ordered Sn₀.₂₅Si₀.₇₅ in Fmm2, orthorhombic (lattice parameters set to GeSi₃ values) was studied in GGA-PBE (remark: doubtful: the gap is so narrow that the bands may be crossed or inverted), where its calculated bandgap energy equals 0.10 eV.
In the lab, unstrained KTaO3 (perovskite, Pm-3m) shows a band gap of 3.5 eV (approximate). cubic KTaO₃ (under biaxial strain of -3.6% in the (001) plane) was studied in HSE06@PBE, where its calculated bandgap energy equals 3.97 eV.
As measured, SiC (F-43m) has a band gap of 2.36 eV (3C, approximate). 3C-SiC in F4̄3m, cubic was studied in WC, where its calculated bandgap energy equals 1.25 eV.
GaBP2 in P3m1 was studied in GW (G0W0@PBE), where its calculated bandgap energy equals 1.03 eV.
B₂NP in P3m1, trigonal (+1.6% strain applied along the [11̄00] axis) was studied in GW (G0W0@PBE), where its calculated bandgap energy equals 1.08 eV.
As measured, SrS (face-centred cubic, Fm-3m) at ambient pressure has a band gap of 4.3 eV. Within HSE06@PBE, rock-salt SrS in Fm-3m (at 6 GPa) is found to have a calculated bandgap energy of 3.25 eV.
Within HSE06@PBE, In₂AlN₃ in P3̄m1, trigonal (+2.4% strain applied along the [0001] axis) is found to have a calculated bandgap energy of 1.90 eV.
In the lab, unstrained BP (F-43m) shows a band gap of 2.0 eV (300 K). zinc-blende BP in F-43m (+1% uniaxial strain along [111]) was studied in GW (G0W0@PBEsol), where its calculated bandgap energy equals 1.87 eV.
In experiments on SrTe (Fm-3m), the smallest direct gap is 3.6 eV (optical spectroscopy). Within LDA, NaCl-type SrTe is found to have a calculated bandgap energy of 1.46 eV.
In the lab, AlN (P63mc) shows a band gap of 6.2 eV (2H, direct). Within GW (G0W0@PBEsol), wurtzite AlN in P6₃mc, hexagonal is found to have a calculated bandgap energy of 5.76 eV.
Experimentally, GeS (phase not stated) has a band gap of 1.65 eV (direct). GeS in R3m, rhombohedral was studied in HSE06@PBE (remark: doubtful: the step to a band edge, which was taken from another method's bands, may not hold here), where its calculated bandgap energy equals 0.19 eV.
Measurements on Cs2O (R-3m) find a band gap of 2.0 eV (n-type). Within LDA, anti-CdCl2-type Cs₂O in R3̄m, rhombohedral (4.5 GPa) is found to have a calculated bandgap energy of 2.07 eV.
When BaF2 (Fm-3m) is measured, the band gap is 10.5 eV. cubic BaF2 in Fm-3m was studied in GW (G0W0@PBEsol), where its calculated bandgap energy equals 9.77 eV.
In the lab, AlAs (sphalerite, F-43m) shows a band gap of 2.23 eV (298 K). wurtzite AlAs in P6₃mc, hexagonal was studied in LDA, where its calculated bandgap energy equals 1.70 eV.
Within GGA-PBEsol, ordered Al₀.₅Ga₀.₅N in R3̄m, rhombohedral is found to have a calculated bandgap energy of 2.30 eV.
NaYSe₂ in R3̄m, rhombohedral was studied in r²SCAN, where its calculated bandgap energy equals 2.24 eV.
In experiments on Si0.5Ge0.5 (alloy, amorphous), the optical gap is 1.43 eV (film, hydrogenated a-Si,Ge:H, about 50 at.% Ge, magnetron sputtered, Tauc plot). ordered Si₀.₅Ge₀.₅ in P3̄m1, trigonal (under biaxial strain of +3% in the (0001) plane) was studied in GGA-PBEsol, where its calculated bandgap energy equals 0.00 eV.
Within LDA, Ni3Y2S2 in R-3m (on the lattice of Ni3In2S2) is found to have a calculated bandgap energy of 0.00 eV.
TiTaC₂ in R3̄m, rhombohedral was studied in GGA-PBEsol, where its calculated bandgap energy equals 0.00 eV.
Experiment gives unstrained ZnS (2H, P63mc) a band gap of 3.91 eV (2 K, gap at Gamma). wurtzite ZnS in P6₃mc, hexagonal (under biaxial strain of +0.75% in the (0001) plane) was studied in HSE06@PBE, where its calculated bandgap energy equals 3.47 eV.
Experimentally, SbAl (phase not stated) has a band gap of 1.6 eV (indirect, approximate absorption edge, optical absorption). SbAl in I4₁/amd, tetragonal was studied in LDA, where its calculated bandgap energy equals 0.00 eV.
Ca6AsP2I3 in C2/m was studied in TASK, where its calculated bandgap energy equals 2.54 eV.
In the lab, unstrained Mg2Si (antifluorite, Fm-3m) shows a band gap of 0.77 eV (0 K). Within GGA-PBEsol, cubic Mg₂Si (under biaxial strain of -0.5% in the (110) plane) (remark: doubtful: the gap is so narrow that the bands may be crossed or inverted) is found to have a calculated bandgap energy of 0.07 eV.
rock-salt TaC (+2.4% strain applied along the [001] axis) was studied in PW91, where its calculated bandgap energy equals 0.00 eV.